First-principles data

HfTiN2 (space group C2/m) by PET-MAD-S 1.6 (machine-learned potential) => formation energy -1.9 eV per atom
Ta2Se4S (space group Cm) by vdW-DF-cx => formation energy -0.7 eV per atom
ordered InTe0.5Se0.5 (space group R3m), two-dimensional (2D) nanosheet, 1L by PBE+D3 (remark: doubtful: it includes the strain energy of another functional's geometry) => formation energy -0.4 eV per atom
TaAsP (space group C2/m) by PBE => formation energy -0.6 eV per atom
ordered Ge1.5Si1.5N4 (space group Cc) by MACE-MPA-0 (machine-learned potential) => formation energy -0.6 eV per atom
Hf3C2N (space group Immm) by PBE (remark: doubtful: it includes the strain energy of another functional's geometry) => formation energy -1.3 eV per atom
intermetallic Ta2Nb3Mo (space group P-3m1) by PBE (remark: doubtful: it includes the strain energy of another functional's geometry) => formation energy 0.0 eV per atom
Sc2TiSiO7 (space group Cm) by MS2 (remark: doubtful: it includes the strain energy of another functional's geometry) => formation energy -3.4 eV per atom
Si2COS (space group Cc) by SevenNet-l3i5 (machine-learned potential) => formation energy -0.9 eV per atom
Hf2ZrSe4Te2 (space group C2/m), sheet, 1 layer by PBE+D3(BJ) => formation energy -1.0 eV per atom
CoNi3Ge2Si2 (space group Pm) by PBE => formation energy -0.4 eV per atom
As2S3 (space group P-1) by PET-MAD-S 1.6+D3(BJ) (machine-learned potential) => formation energy -0.2 eV per atom; vs experimental value: As2S3 (orpiment, P21/c): formation enthalpy = -96.2 kJ/mol (298.15 K)
ordered PtGe0.25Si0.75 (space group P21/m) by PBE (remark: doubtful: it includes the strain energy of another functional's geometry) => formation energy -0.6 eV per atom
HfGeSi4N8 (space group Pm) by PBE (remark: doubtful: it includes the strain energy of another functional's geometry) => formation energy -0.9 eV per atom
Pb3ZrSn2O9 (lead zirconium tin oxide) (space group Amm2) by LAK (remark: doubtful: it includes the strain energy of another functional's geometry) => formation energy -2.1 eV per atom
Pt2NiPdSi4 (platinum nickel palladium silicide) (space group Pm) by SCAN (remark: doubtful: it includes the strain energy of another functional's geometry) => formation energy -0.7 eV per atom
orthorhombic PtSi (space group Pnma) by LDA (remark: doubtful: it includes the strain energy of another functional's geometry) => formation energy -0.7 eV per atom; vs experimental value: formation enthalpy = -120 kJ/mol (298.15 K)
KSn3P3 (potassium tin phosphide) (space group Pnma) by PET-OMAD-S (machine-learned potential) => formation energy -0.2 eV per atom
PdPtSe2S2 (space group P-1) by TPSS (remark: doubtful: it includes the strain energy of another functional's geometry) => formation energy -0.2 eV per atom
Pt4O4SeS3 (space group P3m1), two-dimensional (2D) nanosheet, 1L by LDA (remark: doubtful: it includes the strain energy of another functional's geometry) => formation energy -0.4 eV per atom
PdSe2 (palladium selenide) (space group Pa-3) by LAK (remark: doubtful: it includes the strain energy of another functional's geometry) => formation energy -0.2 eV per atom
ordered Mo1.5W0.5Pt3Au3 (space group I4mm) by PBE => formation energy 0.2 eV per atom
intermetallic ZrTi2 (space group P6/mmm) by PBEsol => formation energy 0.0 eV per atom
GeBiInTe4 (space group R3m), two-dimensional (2D) nanosheet, 1L by PBE+rVV10L (remark: doubtful: it includes the strain energy of another functional's geometry) => formation energy -0.1 eV per atom
Rb2S (rubidium sulfide) (space group Pnma) by PET-OMat-S (machine-learned potential) => formation energy -1.0 eV per atom; vs experimental value: Rb2S (Fm-3m): formation enthalpy = -83.2 kcal/mol (298 K)
Ba2ZrTiO6 (space group P4mm) by revPBE (remark: doubtful: it includes the strain energy of another functional's geometry) => formation energy -3.0 eV per atom
CsErSe4 (cesium erbium selenide) (space group P4/nbm) by r2SCAN (remark: not the ground state; doubtful: it includes the strain energy of another functional's geometry) => formation energy -1.3 eV per atom
intermetallic HfMo (space group Cmmm) by optB86b-vdW (remark: doubtful: it includes the strain energy of another functional's geometry) => formation energy 0.1 eV per atom
Pb3Si3N8 (space group P-6) by SevenNet-l3i5 (machine-learned potential) => formation energy 0.1 eV per atom
Al5In3P2As2Sb4 (space group Cm) by PBE+D3 => formation energy -0.3 eV per atom
Cs4BiNbBr4Cl8 (space group C2/m) by LDA (remark: doubtful: it includes the strain energy of another functional's geometry) => formation energy -1.7 eV per atom
VSn3S8 (vanadium tin sulfide) (space group P-3m1) by PET-OMat-S (machine-learned potential) (remark: doubtful: it includes the strain energy of another functional's geometry) => formation energy -0.4 eV per atom